Crystal; Space group; System; Theory; Remark; Mean atomic volume [Å³/atom]; experiment
murdochite-type Ni6MnO8; Fm-3m; -; MACE-MPA-0 (machine-learned potential); not the ground state; 10.1; volume 9.60 Å³/atom (diffraction)
In2GaAl2Sb5; Cm; -1.5% biaxial strain in the (001) plane; PBEsol; -; 30.4; -
orthorhombic Si2CSn; Pmm2; pressurized to 9 GPa; PBE; -; 16.4; -
cubic spinel CuRh2O4; -; under uniaxial strain of +0.75% in the [110] direction; PET-OMat-S (machine-learned potential); -; 11.3; unstrained CuRh2O4 (I41/amd): volume 10.76 Å³/atom (295 K, diffraction)
tetragonal Ba2SbTaO6; P4/mmm; pressurized to 8 GPa; r²SCAN; -; 14.3; -
rhombohedral LaIr3; R-3m; -; r²SCAN; -; 18.6; -
monoclinic PtNiGeSi; P21/m; -; PBE; -; 14.6; -
orthorhombic Cd3MnTe4; Pmm2; -; PBEsol; -; 32.9; -
monoclinic Si3Ge5; Pm; +2% equibiaxial strain in (010); Tersoff (force field); -; 22.2; -
monoclinic WNbSi4; C2/m; -; LDA; -; 13.7; -
tetragonal ScPb2SbO6; I4/mmm; -; PBEsol; -; 13.3; -
tetragonal LaIrGe3; I4mm; pressurized to 4 GPa; MACE-MPA-0 (machine-learned potential); -; 19.7; -